KBrF₆ (R3̄m), Rb substitutional on K, 1 in 8 by HSE06 hybrid DFT → cell parameter a 7.749 Å, unit-cell parameter c 7.544 Å, average of the 12 shortest interatomic distances from the doping site 3.073 Å, relative variation of the volume per atom 1.272 %
ZrPdGe (Pnma) by MACE-MPA-0 (machine-learned potential) → heat of formation -0.9 eV/atom
MgV₂O₂F₆ (C2), neutral F self-interstitial, 33-atom cell by PBE0 (remark: doubtful) → calculated largest gap near E_F 1.600 eV
NaLiY2F8 (Cmcm), neutral Li interstitial, 24-atom cell by r2SCAN meta-GGA (remark: doubtful: two programs disagree under PBEsol) → net spin magnetisation per cell 1 μ_B
Bi₄Sb₂S₂Te₇ (P1), 2D sheet, 2 layers by r2SCAN+D3(BJ) (remark: doubtful) → IP 5.5 eV
Y₂CS (R3̄m), P substitutional on C, 1 in 7 by HSE06 hybrid DFT (remark: doubtful: it includes the strain energy of another functional's geometry) → substitution energy -2.4 eV
In₆GaP₄As₃ (P1), neutral In-site vacancy (site 1 of 6), 28-atom cell, from the pure elements by HSE06 hybrid DFT (remark: doubtful: it includes the strain energy of another functional's geometry) → formation enthalpy 3.9 eV
BaCuCrAs₂ (I4̄m2), (100) surface plane, 6.1 Å film by HISS (remark: doubtful: the cells may differ in a second way, such as a distortion that only some of them made, so their differences needn't come from the stated change) → vacuum work function 3.4 eV
In₂Al₃P₂As₃ (C2), neutral P self-interstitial, 30-atom cell, from the pure elements by GAM (remark: doubtful: it includes the strain energy of another functional's geometry) → formation enthalpy 3.1 eV
MoIr8 (I4/mmm), (100) surface, 4.1 Å film by r2SCAN meta-GGA → mean nearest-neighbour (NN) spacing 2.548 Å, slab thickness d between the centres of the outermost atoms 2.504 Å, shortest nearest-neighbor distance 2.463 Å
MnAgAl₂ (P4/mmm), (110) surface plane, 9.8 Å film by MS-B86bl → maximum spin magnetic moment on a single atom 3.596 μ_B
L12 TiIr₃ by r2SCAN meta-GGA → volume 14 Å^3/atom [observed: volume 14.36 Å³/atom (diffraction)]
Hg₂ZnSTe₂ (I4̄m2), (100) surface plane, 4.3 Å film by HSEsol → electron affinity (EA) 3.9 eV
La6SiP2S3 (C2/m), neutral S vacancy (site 2 of 2), 36-atom cell by vdW-DF3-opt2 → DOS near E_F (about ±0.4 eV) 0.424 states/eV per atom
Hf6ZrN7 (C2/m), neutral Zr-on-Hf antisite (site 3 of 3), 42-atom cell by r2SCAN meta-GGA → average outward displacement of the defect's nearest neighbors 0.041 Å, largest atomic shift in the host crystal 0.043 Å
L10 CoNi by GGA-PBEsol → crystal density 9.426 g cm⁻³, mean nearest-neighbour (NN) spacing 2.423 Å, mean interatomic distance between nickel and its 12 nearest neighbouring atoms 2.447 Å, mean interatomic distance between cobalt and its 12 nearest neighbouring atoms 2.447 Å